Calculated properties

Formula & Space group & Case & Functional & Remark & Average volume per atom [Å3/atom] & measured \\
\hline
V2WP3 & P-62c & - & LAK & - & 14.0 & - \\
ZrO2 & P42/nmc, No. 137 & +1.6% uniaxial strain along [100] & DFT-PBEsol & - & 11.2 & unstrained ZrO2 (P42/nmc): volume = 11.16 Å³/atom (diffraction) \\
Sm2Mn2Fe15 & R-3m, No. 166 & - & DFT-PBE & - & 13.1 & - \\
InGa3O6 & R3 & +1.5% biaxial strain in the (0001) plane & CHGNet 0.3.0 (machine-learned potential) & - & 11.0 & - \\
W4MoCAs4 & P3m1, No. 156 & -0.75% biaxial strain in the (11-20) plane & DFT-PBEsol & - & 14.5 & - \\
MgZn4O5 & I-4m2 & - & rigid-ion Morse (force field) & - & 11.7 & - \\
InAl4GaN6 & P3m1 & +2% biaxial strain in the (10-10) plane & DFT (LDA) & - & 11.5 & - \\
NiP2GeSe6 & C2, No. 5 & - & vdW-DF-C09 & - & 22.9 & - \\
CrB-type CuZr & - & -3% biaxial strain in the (100) plane & EAM (force field) & doubtful: it relaxed to a cell whose proportions differ from the given one's by over 8% & 17.6 & - \\
V2Nb3Ta2C7 & R3m, No. 160 & - & DFT-PBEsol & - & 10.4 & - \\
cubic perovskite PbMoO3 & Pm-3m & at 4 GPa & DFT-PBE & - & 12.7 & - \\
MgZnO2 & P3m1 & - & PW91 & - & 12.3 & - \\
Ga3AlSb4 & R3m & +2% uniaxial strain along [0001] & DFT-PBE & - & 30.4 & - \\
ScZnAlO4 & R3m, No. 160 & -3.6% biaxial strain in the (0001) plane & DFT-PBEsol & - & 10.3 & - \\
InB2As3 & P3m1 & - & DFT-r2SCAN & - & 18.5 & - \\
Ta2O4Te & C2/m & at 6 GPa & MACE-MPA-0 (machine-learned potential) & - & 16.6 & - \\
SnGeTe2 & Pm, No. 6 & - & DFT-PBEsol & - & 29.1 & - \\
TiTaNbCo9 & P4mm & -1.5% biaxial strain in the (110) plane & MACE-MPA-0 (machine-learned potential) & - & 11.8 & - \\
TiSi & Cmmm, No. 65 & -3% uniaxial strain along [001] & PET-OMAD-S (machine-learned potential) & - & 14.0 & - \\
Ti4Si3C & Fmmm & - & DFT-PBEsol & - & 13.4 & - \\
SnO2 & P6222, No. 180 & - & DFT-PBE & - & 23.2 & SnO2 (P42/mnm): volume = 11.92 Å³/atom (diffraction) \\
hexagonal Gd2O3 & - & -1% biaxial strain in the (0001) plane & SevenNet-l3i5 (machine-learned potential) & - & 14.4 & unstrained Gd2O3 (Ia-3): volume = 15.70 Å³/atom (diffraction) \\
Sr2TiGeO6 & Fm-3m, No. 225 & - & DFT-PBEsol & - & 11.4 & - \\
ThCr2Si2-type LaPd2As2 & - & - & DFT (LDA) & - & 18.5 & - \\